First-principles data

At the r2SCAN+rVV10 level, AuRb2As (Cmcm) shows a low-frequency dielectric constant of 10.7.
At the DFT-r2SCAN level, γ-Be2BO3F shows a low-frequency dielectric constant of 4.1.
At the HSE06+D3 level, BiSbOSe2 (C2/m) shows a low-frequency dielectric constant of 35.3.
According to DFT-r2SCAN, Sr8Be2GeSi5B4O28 (P1) has a low-frequency dielectric constant of 7.9.
At the r2SCAN+U, with PBEsol+U's ε∞ level, FeTi4Ge2TaO16 (C2/m) shows a low-frequency dielectric constant of 56.5.
According to r2SCAN0, K2Hf3O6(O2) (P21/m) has a low-frequency dielectric constant of 10.1.
At the r2SCAN+U, with HSE06's ε∞ level, TbFeO3 (R3c) shows a low-frequency dielectric constant of 20.6. In experiments on TbFeO3 (orthorhombic perovskite, Pnma), the static permittivity is 21.7 (single crystal, along c, 300 K, infrared reflectivity fit).
At the DFT-r2SCAN level, Ga7Y2La5O21 (R3) shows a low-frequency dielectric constant of 31.0.
According to DFT-r2SCAN, scheelite LuLiF4 has a low-frequency dielectric constant of 7.6.
According to DFT-HSE06, Na2NiC4 (C2/m) has a low-frequency dielectric constant of 11.4.
According to r2SCAN, with HSE06's ε∞, Ru2Ti3O11 (C2/c) has a low-frequency dielectric constant of 134.0.
According to r2SCAN+U, with HSE06's ε∞, VMnO3-II has a low-frequency dielectric constant of 69.7.